Crystal & Space group & System & measured & Functional & Remark & Result \\
\hline
MgZnNa4Si2Se8 & Amm2 & at 3 GPa & - & HSE12s & - & calculated smallest direct gap 2.436 eV \\
Zn6MgSe5Te2 & R3m, no. 160 & - & - & SCAN & - & calculated smallest direct gap 0.680 eV \\
ordered W0.5Mo0.5S2 & Amm2, no. 38 & - & W0.5Mo0.5S2 (alloy, 2H, P63/mmc): smallest direct gap = 1.94 eV (80 K, reflectance spectroscopy) & DD-RSH-CAM & - & calculated smallest direct gap 2.169 eV \\
MgSe & P63/mmc & - & MgSe (zinc blende, F-43m): band gap = 4.05 eV (300 K) & HSE06 & - & calculated smallest direct gap 2.899 eV \\
InGeP & P3m1, no. 156 & +1.5% biaxial strain in the (0001) plane & - & SG4 & doubtful: the gap is so narrow that the bands may be crossed or inverted & calculated smallest direct gap 0.030 eV \\
Fr2AsOF5 & I4mm, no. 107 & -1.6% uniaxial strain along [110] & - & r2SCAN & - & calculated smallest direct gap 4.084 eV \\
kawazulite (Bi2Te2Se) & - & - & band gap = 0.3 eV & HSE06+D3 & - & calculated smallest direct gap 0.644 eV \\
C6Al2Cl10N2Se4 & P-1, no. 2 & - & - & rVV10 & - & calculated smallest direct gap 0.647 eV \\
AlMnB & C2/m, no. 12 & +3.6% biaxial strain in the (001) plane & - & HISS & - & calculated smallest direct gap 0.806 eV; energy difference ΔE with respect to the unstrained lattice 31.15 meV per atom; average in-plane stress (tensile positive) 13.12 GPa \\
SrRb2F2I2 & I4/mmm, no. 139 & on the lattice of Rb2CaF2I2 & - & HSE06 & - & calculated smallest direct gap 5.229 eV \\
PbMg2SrTe4 & P2/m, no. 10 & - & - & HSE12s & - & calculated smallest direct gap 1.835 eV \\
C3H20N4Te10 & Fmm2, no. 42 & - & - & r2SCAN+rVV10 & - & calculated smallest direct gap 0.759 eV \\
SbGa3Se4Te2 & Cm, no. 8 & -0.8% uniaxial strain along [100] & - & evGW0@r2SCAN & - & calculated smallest direct gap 2.052 eV \\
La4N2O3 & C2/m, no. 12 & +2.4% biaxial strain in the (001) plane & - & BEEF-vdW & - & calculated smallest direct gap 2.046 eV \\
Al7PSb6 & I-4m2, no. 119 & - & - & HSE06 & - & calculated smallest direct gap 1.453 eV; arithmetic mean of the Voigt and Reuss shear moduli 34.52 GPa; Young's modulus (Voigt–Reuss–Hill average) 86.85 GPa; single-crystal elastic constant C11 112.1 GPa; single-crystal elastic constant C12 24.52 GPa; single-crystal elastic constant C13 43.51 GPa \\
Al2Ga2NAs3 & Cm, no. 8 & - & - & HSE06 & - & calculated smallest direct gap 0.252 eV \\